Simulation summary

Hf2TiGeSi4 [Pm], +2.4% uniaxial strain along [010] by PBE => unit cell dimension a 5.274 Å, b 3.681 Å, cell length c 7.017 Å, volumetric mass density 7.190 g/cc, average nearest-neighbor distance 2.522 Å, minimum distance from Hf to its nearest neighbors 2.703 Å
HfO2 [Pca21], +2.4% biaxial strain in the (001) plane by PBEsol => unit cell dimension a 5.330 Å, b 5.118 Å, cell length c 4.952 Å, volumetric mass density 10.35 g/cc, average nearest-neighbor distance 2.069 Å, minimum distance from Hf to its nearest neighbors 2.046 Å; vs experiment: unstrained HfO2 (phase not stated): density = 10.108 g/cm³ (X-ray diffraction)
Sr<sub>3</sub>Fe<sub>2</sub>O<sub>5</sub> [Immm] by PBEsol => unit cell dimension a 3.547 Å, b 3.785 Å, cell length c 20.02 Å, volumetric mass density 5.616 g/cc, average nearest-neighbor distance 2.088 Å, minimum distance from Fe to its nearest neighbors 1.888 Å; vs experiment: a = 3.517, b = 3.954, c = 20.917 Å (synchrotron powder X-ray diffraction, on the paper's own axes)
Mg2AsH [P4/mmm] by PBEsol => unit cell dimension a 4.218 Å, cell length c 3.617 Å, volumetric mass density 3.214 g/cc, average nearest-neighbor distance 2.276 Å